HSE06 run on tetragonal perovskite NbKO₃ finished: computed lowest direct bandgap = 3.908 eV
SCAN+rVV10 run on Pt₃Ir in P4/mmm, #123 (remark: doubtful) finished: mean carrier speed at the Fermi energy = 3.778 10⁵ m/s
HSE06 run on Li₂SiSe₃ in Imm2, #44, lattice parameters set to Li₂GeSe₃ values finished: average distance from each atom to its closest neighbor = 2.354 angstrom, average distance from the Si site to its 4 nearest neighbors = 2.328 angstrom
r²SCAN run on Rb₂CP₂ in C2/m, #12 (remark: without LO-TO splitting) finished: highest-frequency Γ mode without LO–TO splitting = 1300 1/cm
r2SCAN-L run on VZr₂N₃ in Immm, #71 finished: computed band gap E_g = 0.00 eV
r²SCAN run on SrCa2Ni3Si6 in C2/m finished: mean separation ⟨d⟩ between strontium and its 20 closest neighbors = 3.494 angstrom, mean separation ⟨d⟩ between calcium and its 20 closest neighbors = 3.489 angstrom
HSE06 run on YLuMg in I4mm, #107 finished: atomic volume = 28.8 Å^3/atom
r²SCAN run on ordered Sn₀.₂₅Ge₀.₁₂₅Si₀.₆₂₅ in P3m1, #156 finished: atomic volume = 23.9 Å^3/atom
r²SCAN run on YLiK₂I₆ in R3, #146 finished: total (electronic + ionic) dielectric constant = 11.1
PBEsol run on CaAuZn2Sn in I4mm finished: atomic volume = 20.9 Å^3/atom
AM05 run on MoGe in Cmcm, on the lattice of MoSi finished: DOS near E_F (about ±0.2 eV) = 0.576 states/eV per atom, mean carrier speed at the Fermi energy = 3.563 10⁵ m/s
r²SCAN run on Ag₂SrSiSTe₃ in Cm, #8, lattice parameters set to BaAg₂SiSTe₃ values finished: computed band gap E_g = 1.09 eV
AM05 run on WZnO₄ in P2/c, #13, -1% [010] uniaxial strain finished: E_strain = 0.422 meV per atom, uniaxial stress (tension positive) = -1.263 GPa
HSE06 run on B19 PdTi, strained +3.38% in shear between [001] and [100] finished: lowest optical phonon frequency at Γ (imaginary shown as negative) = 81.68 1/cm
PBEsol run on ordered WSi₀.₇₅Ge₁.₂₅ in Imm2, #44, at 15 gigapascals finished: atomic volume = 13.4 Å^3/atom
r2SCAN+D3(BJ) run on PbS₂ in P6₃mc, #186 finished: computed band gap E_g = 0.30 eV
HISS run on Sn₂Cu₂Ni₃Co in Fmmm, #69, at 6 gigapascals finished: DOS near E_F (about ±0.2 eV) = 0.210 states/eV per atom
PBEsol run on TiRuAs in P-62m finished: formation enthalpy = -0.75 eV per atom
r2SCAN+SOC run on BaZrS3 in Cmmm finished: atomic volume = 25.6 Å^3/atom
HSE06 run on PbTe₂ in I4/mcm, #140, strained +2.25% in shear between [110] and [001] (remark: without LO-TO splitting) finished: highest-frequency Γ mode without LO–TO splitting = 186 1/cm
PBEsol run on CsPbIrH6 in P3m1 finished: average electron effective mass = 0.96 mₑ
HSE06 run on LaSc in P4/nmm, #129 finished: computed band gap E_g = 0.00 eV
MACE-MPA-0 (machine-learned potential) run on Y2RuMg in P4/mmm finished: formation enthalpy = -0.28 eV per atom
PET-MAD-S 1.6 (machine-learned potential) run on TiTaC in Pmmn, #59 finished: atomic volume = 13.4 Å^3/atom
SevenNet-0+D3(BJ) (machine-learned potential) run on TlBaO₆I in P312, #149 finished: formation enthalpy = -1.29 eV per atom
LAK run on C15 Cr₂Nb, -1.6% [001] uniaxial strain finished: atomic volume = 14.2 Å^3/atom; vs measured: unstrained Cr2Nb (Fd-3m): volume 14.13 Å³/atom (diffraction)
PBEsol run on Pt₃CaB in P4mm, #99 finished: formation enthalpy = -0.70 eV per atom
WC run on AlGa₂ScN₄ in P-42m, #111 finished: computed band gap E_g = 2.46 eV
HSE12 run on Mo3Ir in Pm-3n, +1% uniaxial strain along [111] finished: lowest optical phonon frequency at Γ (imaginary shown as negative) = 66.89 1/cm
revPBE0 run on Ga₂Ag₂S₃Te in C2, #5 finished: computed lowest direct bandgap = 2.614 eV, Voigt–Reuss–Hill shear modulus = 20.03 GPa, modulus of elasticity (Hill average) = 53.16 GPa, Hill-averaged Poisson ratio = 0.327, longitudinal sound velocity v_l (polycrystalline) = 3.973 km/s, isotropic aggregate V_S = 2.014 km/s
r²SCAN run on Ti₂WSi₆ in C222, #21 finished: Debye temperature Θ_D from the average sound velocity = 681.2 K
PBEsol run on NbBiBa₂O₆ in R-3, #148 (remark: without LO-TO splitting) finished: highest-frequency Γ mode without LO–TO splitting = 740 1/cm